Simulation summary

optPBE-vdW run on Co5InAl4(110) in P4/mmm, no. 123, 8.0 Å thick layer finished: computed electronic band gap = 0.0 eV
AM05 run on RuCoGaGe in F-43m, no. 216 finished: computed electronic band gap = 0.0 eV
DFT-HSE06 run on Sc3Pd2Zn in P4/mmm, (110) surface, 7.0 Å film finished: computed electronic band gap = 0.0 eV
DFT-HSE06 run on SrAlSiH, (11-20) slab, thickness ≈ 8 Å, Cl substituted for the outermost H finished: computed electronic band gap = 1.1 eV
TASK run on RbAlSe2 in C2/c, no. 15 finished: computed electronic band gap = 5.1 eV
HSEsol run on V2IrC in R3m finished: computed electronic band gap = 0.0 eV
DFT (LDA) run on Ti2RhNiSb2(11-20) in R3m, no. 160, 10.5 Å thick layer finished: computed electronic band gap = 0.0 eV
DFT-HSE06 run on Ge2Si2C in Cm, (010) surface, 3.6 Å film finished: computed electronic band gap = 1.2 eV
DFT-HSE06 run on TaNb6 in I4/mmm, (100) surface, 6.5 Å film finished: computed electronic band gap = 0.0 eV
DFT-r2SCAN run on PbSn2Te3 in Immm, (100) surface, 9.0 Å film finished: computed electronic band gap = 0.8 eV
DFT (LDA) run on MgScNO in P4/mmm, no. 123 finished: computed electronic band gap = 0.7 eV
DFT-PBEsol run on Fe6CoPt2Ni in P4mm, (110) surface, 5.8 Å film finished: computed electronic band gap = 0.0 eV
DFT-HSE06 run on Cs2PbBr4 in C2/m, no. 12 finished: computed electronic band gap = 3.7 eV
DFT-r2SCAN run on In2GaAl2As5 in Imm2 finished: computed electronic band gap = 1.0 eV
DFT-PBEsol run on InSiO3 in P-31m, no. 162 finished: computed electronic band gap = 1.8 eV
HSE12 run on MoNiB2, (001) slab, roughly 13 angstroms thick, using the ordered phase's crystallographic axes, outermost nickel atoms replaced by iridium finished: computed electronic band gap = 0.0 eV
DFT-HSE06 run on ScPtNiGa(11-20) in P-6m2, no. 187, 6.2 Å thick layer finished: computed electronic band gap = 0.0 eV
vdW-DF3-opt2 run on Hf4ZrSTe9 in Cm, sheet, 2 layers finished: computed electronic band gap = 0.0 eV
DFT (LDA) run on CaAu3Zn3(0001) in P63/m, no. 176, 10.5 Å thick layer finished: computed electronic band gap = 0.0 eV
r²SCAN+D3(BJ) run on LiO2Cl in P42/ncm, sheet, 2 layers finished: computed electronic band gap = 3.0 eV
DFT-HSE06 run on Ag3Cu2Al3 in P3m1 finished: computed electronic band gap = 0.0 eV
DFT-r2SCAN run on TiCu2 in Cmcm, (100) surface, 7.9 Å film finished: computed electronic band gap = 0.0 eV
optB86b-vdW run on Ge4SeTe3(110) in P2/c, no. 13, 10.4 Å thick layer (remark: doubtful: the cells may differ in a second way, such as a distortion that only some of them made, so their differences needn't come from the stated change) finished: computed electronic band gap = 0.9 eV
DFT-PBEsol run on Ba2PtSi(11-20) in R3m, no. 160, 8.6 Å thick layer finished: computed electronic band gap = 0.0 eV
DFT-HSE06 run on stannite Cu2HgSnS4 finished: computed electronic band gap = 0.7 eV; vs experiment: band gap = 0.9 eV (powder, diffuse reflectance)
HISS run on CaBiO3 in P21/c, no. 14 finished: computed electronic band gap = 2.1 eV
DFT-PBEsol run on RuNiCuAl2(100) in I4mm, no. 107, 5.9 Å thick layer finished: computed electronic band gap = 0.0 eV
RS-DDH run on CsAgO in I4/mmm, no. 139 finished: computed electronic band gap = 3.6 eV
SG4 run on Sc2NiIn2Sn4(100) in Cmmm, no. 65, 8.5 Å thick layer finished: computed electronic band gap = 0.0 eV
HISS run on Ir2InO6(11-20) in P-31m, no. 162, 5.1 Å thick layer finished: computed electronic band gap = 0.9 eV
GW (G₀W₀@PBEsol) run on copper aluminum diselenide(101) in P42/m, no. 84, 8.3 Å thick layer finished: computed electronic band gap = 3.8 eV; vs experiment: bulk CuAlSe2 (I-42d): band gap = 2.7 eV
MS0 run on strontium hydride fluoride(101) in P4/nmm, no. 129, 13.3 Å thick layer finished: computed electronic band gap = 3.8 eV